trigonal Li2ZrF6: calculated and measured properties

### Lattice constant a
| source | value | notes |
|---|---|---|
| PBEsol | 4.967 Å | calculated |
| PBE0 | 4.989 Å | calculated |
| rev-vdW-DF2 | 4.994 Å | calculated |
| vdW-DF3-opt2 | 4.973 Å | calculated |
| r2SCANh | 4.939 Å | calculated |
| LDA | 4.851 Å | calculated |
| RPBE | 5.18 Å | calculated |
| PBE+D3 | 4.996 Å | calculated |
| revPBE | 5.164 Å | calculated |
| HSE06 | 4.988 Å | calculated |
| PBE | 5.045 Å | calculated |
| r2SCAN | 4.951 Å | calculated |
| revPBE+D3 | 5.031 Å | calculated |
| BLYP | 5.085 Å | calculated |
| measured | 4.98 Å | - |
| measured | 4.97 Å | - |
| measured | 4.973 Å | diffraction |

### Lattice constant c
| source | value | notes |
|---|---|---|
| PBEsol | 4.637 Å | calculated |
| vdW-DF-cx | 4.667 Å | calculated |
| rVV10 | 4.674 Å | calculated |
| r2SCAN+D4 | 4.633 Å | calculated |
| r2SCAN | 4.641 Å | calculated |
| HSE06+D3 | 4.625 Å | calculated |
| optB88-vdW | 4.664 Å | calculated |
| PBE0 | 4.659 Å | calculated |
| PBE | 4.698 Å | calculated |
| LDA | 4.56 Å | calculated |
| HSE06 | 4.66 Å | calculated |
| r2SCAN+D3 | 4.626 Å | calculated |
| r2SCANh | 4.632 Å | calculated |
| HSEsol | 4.616 Å | calculated |
| measured | 4.658 Å | diffraction |

### Volume
| source | value | notes |
|---|---|---|
| optB86b-vdW | 11.16 Å³/atom | calculated |
| r2SCAN+D3(BJ)-ATM | 10.84 Å³/atom | calculated |
| r2SCAN | 10.95 Å³/atom | calculated |
| BLYP | 11.77 Å³/atom | calculated |
| PBE0 | 11.16 Å³/atom | calculated |
| SevenNet-0 (machine-learned potential) | 11.72 Å³/atom | calculated |
| vdW-DF2 | 11.59 Å³/atom | calculated |
| PBE | 11.57 Å³/atom | calculated |
| LDA | 10.32 Å³/atom | calculated |
| PBEsol | 11.06 Å³/atom | calculated |
| HSE06 | 11.17 Å³/atom | calculated |
| rVV10 | 11.19 Å³/atom | calculated |
| TM | 10.79 Å³/atom | calculated |
| SCAN | 10.83 Å³/atom | calculated |
| measured | 11.12 Å³/atom | diffraction |
| measured | 11.09 Å³/atom | diffraction |